1. B4 MgO, iron substituting for magnesium, 1/18 substitution: hybrid DFT (HSE06) calculated largest spacing between adjacent energy levels near the Fermi level 2.352 eV, calculated E_LUMO − E_HOMO 1.516 eV, net spin magnetisation per cell 4.004 μB, maximum local spin moment 3.601 μB [experiment: undoped MgO (Fm-3m): band gap = 7.8 eV (direct)]
2. wurtzite ZnO: hybrid DFT (HSE06) calculated largest spacing between adjacent energy levels near the Fermi level 2.539 eV, calculated E_LUMO − E_HOMO 2.539 eV [experiment: band gap = 3.2 eV (wurtzite)]
3. In2SeS in R3m, #160: PBE+D3(BJ) calculated largest spacing between adjacent energy levels near the Fermi level 0.580 eV, calculated E_LUMO − E_HOMO 0.580 eV
4. ZnSnS3 in R3c, #161: hybrid DFT (HSE06) calculated largest spacing between adjacent energy levels near the Fermi level 1.171 eV, calculated E_LUMO − E_HOMO 1.171 eV
5. epsilon-In2S3: DFT (PBE) (remark: doubtful) calculated largest spacing between adjacent energy levels near the Fermi level 0.329 eV, calculated E_LUMO − E_HOMO 0.329 eV [experiment: In2S3 (β, I41/amd): band gap = 2.0 eV (direct)]
6. Zn6S5Se in P1, #1, neutral vacant sulfur site (site 4 of 5), periodic cell with 24 atoms: PBE0@PBE calculated largest spacing between adjacent energy levels near the Fermi level 2.926 eV, calculated E_LUMO − E_HOMO 2.926 eV
7. gamma-InSe in R3m, #160, neutral vacant indium site (site 2 of 2), biaxial ε∥ = -0.5% on (0001), 28 atoms/cell: PBEsol+D3 calculated largest spacing between adjacent energy levels near the Fermi level 0.781 eV, calculated E_LUMO − E_HOMO 0.000 eV [experiment: undoped InSe (γ, R3m): band gap = 1.25 eV (single crystal, 298 K, PL peak energy, exfoliated multilayer flake about 20 nm thick, photoluminescence)]
8. α-CdSO4 in Pmn21, neutral S-on-Cd antisite, 24-atom cell: HSE06@PBE (remark: doubtful) calculated largest spacing between adjacent energy levels near the Fermi level 2.002 eV
9. InAlPAs in R3m, #160, neutral vacant aluminum site, periodic cell with 28 atoms: PBE+D3(BJ) calculated largest spacing between adjacent energy levels near the Fermi level 0.851 eV, calculated E_LUMO − E_HOMO 0.000 eV
10. In2Ga3AlP6 in P3m1, #156, neutral antisite indium on the phosphorus sublattice (site 5 of 6), periodic cell with 36 atoms: HSE06+D4 (remark: doubtful: the moment doesn't fit the electron count, so bands are partly filled on this k-mesh) calculated largest spacing between adjacent energy levels near the Fermi level 0.450 eV, calculated E_LUMO − E_HOMO 0.000 eV, net spin magnetisation per cell 1 μB, maximum local spin moment 0.094 μB
11. 1T-HfS2 in P-3m1, Br substituting for S, under -3% of biaxial strain in the (0001) plane, 1 in 18: DFT (PBE) calculated largest spacing between adjacent energy levels near the Fermi level 0.732 eV, calculated E_LUMO − E_HOMO 0.000 eV [experiment: undoped HfS2 (P-3m1): band gap = 1.9 eV]
12. Pb3ZrTi2O9 in Pmm2, #25, neutral vacant oxygen site (site 6 of 6), periodic cell with 30 atoms: DFT (PBEsol) calculated largest spacing between adjacent energy levels near the Fermi level 1.644 eV, calculated E_LUMO − E_HOMO 0.406 eV
13. chalcopyrite BeSnAs2, indium substituting for tin, doped with 25% indium: r2SCAN+rVV10 calculated largest spacing between adjacent energy levels near the Fermi level 0.883 eV, calculated E_LUMO − E_HOMO 0.000 eV
14. ZrOS in P213, #198, nitrogen substituting for oxygen, doped with 12.5% nitrogen: vdW-DF calculated largest spacing between adjacent energy levels near the Fermi level 2.290 eV, calculated E_LUMO − E_HOMO 0.000 eV
15. CdZnS2 in P3m1, #156, mercury substituting for cadmium (site 2 of 2), 1/8 substitution: HSE06@PBE calculated largest spacing between adjacent energy levels near the Fermi level 2.043 eV, calculated E_LUMO − E_HOMO 2.043 eV
16. MgCdZn2O4 in Pm, #6: DFT-LDA calculated largest spacing between adjacent energy levels near the Fermi level 0.712 eV, calculated E_LUMO − E_HOMO 0.712 eV
17. CdGa2GeN4 in I-4, #82, mercury substituting for cadmium, doped at 1 in 4, biaxially strained by +1.5% in the (001) plane: PBE0@PBE calculated largest spacing between adjacent energy levels near the Fermi level 2.514 eV, calculated E_LUMO − E_HOMO 2.514 eV
18. GeSi5C6 in P3m1, #156, neutral vacant carbon site (site 1 of 6), periodic cell with 48 atoms: B3LYP (remark: doubtful) calculated largest spacing between adjacent energy levels near the Fermi level 1.193 eV, calculated E_LUMO − E_HOMO 0.686 eV
19. CsCu2Br3 in Cmcm, #63, neutral vacant cesium site, periodic cell with 24 atoms: r2SCAN+rVV10 calculated largest spacing between adjacent energy levels near the Fermi level 2.255 eV, calculated E_LUMO − E_HOMO 0.000 eV [experiment: undoped CsCu2Br3 (Cmcm): optical gap = 3.89 eV (powder, photoluminescence excitation peak at room temperature)]
20. half-Heusler YNiSb: B3LYP calculated largest spacing between adjacent energy levels near the Fermi level 0.979 eV, calculated E_LUMO − E_HOMO 0.979 eV
21. Ga4TeSe2S in P3m1, Hg substituting for Ga (site 2 of 4), 1 in 16: DFT-LDA calculated largest spacing between adjacent energy levels near the Fermi level 0.290 eV, calculated E_LUMO − E_HOMO 0.000 eV
22. BiSb3Se2Te4, germanium substituting for antimony (site 2 of 3) in a sheet, 1/6 substitution: DFT-LDA calculated largest spacing between adjacent energy levels near the Fermi level 0.694 eV, calculated E_LUMO − E_HOMO 0.000 eV
23. NaLaZr2O6 in Imm2, neutral Na-on-La antisite, 40-atom cell: PBE0 calculated largest spacing between adjacent energy levels near the Fermi level 4.408 eV, calculated E_LUMO − E_HOMO 1.477 eV, net spin magnetisation per cell 2 μB, maximum local spin moment 0.671 μB
24. Cd5S4Se in Cm, #8, nitrogen substituting for sulfur (site 1 of 4), 1/12 substitution: DFT (r2SCAN) (remark: doubtful: the moment doesn't fit the electron count, so bands are partly filled on this k-mesh) calculated largest spacing between adjacent energy levels near the Fermi level 1.070 eV, calculated E_LUMO − E_HOMO 0.000 eV
25. scheelite-type YAsO4: DFT (r2SCAN) calculated largest spacing between adjacent energy levels near the Fermi level 4.758 eV, calculated E_LUMO − E_HOMO 4.758 eV
26. HfSiO4 in F-43m, neutral O vacancy, 24-atom cell: PBE0@PBE calculated largest spacing between adjacent energy levels near the Fermi level 5.314 eV, calculated E_LUMO − E_HOMO 5.314 eV [experiment: undoped HfSiO4 (amorphous): band gap = 6.0 eV]
27. Nb2O5 in Pbam, #55, neutral vacant oxygen site (site 3 of 3), periodic cell with 28 atoms: AM05 calculated largest spacing between adjacent energy levels near the Fermi level 2.738 eV, calculated E_LUMO − E_HOMO 0.000 eV [experiment: undoped Nb2O5 (phase not stated): band gap = 3.49 eV (approximate)]
28. GeSi5 in Cmc21: GFN1-xTB (tight binding) calculated largest spacing between adjacent energy levels near the Fermi level 0.350 eV, calculated E_LUMO − E_HOMO 0.350 eV
29. zinc blende BAs, selenium substituting for arsenic, 1/16 substitution: DFT (PBEsol) calculated largest spacing between adjacent energy levels near the Fermi level 1.082 eV, calculated E_LUMO − E_HOMO 0.000 eV [experiment: undoped BAs (zincblende, F-43m): band gap = 1.82 eV]
30. WMo3S6Se2 in Pmm2, #25, neutral antisite sulfur on the molybdenum sublattice (next to 2 S and 4 Se), periodic cell with 24 atoms: r2SCAN+D3(BJ) calculated largest spacing between adjacent energy levels near the Fermi level 0.378 eV, calculated E_LUMO − E_HOMO 0.000 eV
31. YScO3 in P-1, #2: HSE03 calculated largest spacing between adjacent energy levels near the Fermi level 5.524 eV, calculated E_LUMO − E_HOMO 5.524 eV [experiment: YScO3 (phase not stated): band gap = 5.8 eV (film, co-sputtered on Ge)]
32. In5BN6 in Cm, #8: r2SCAN+D4 calculated largest spacing between adjacent energy levels near the Fermi level 0.220 eV, calculated E_LUMO − E_HOMO 0.220 eV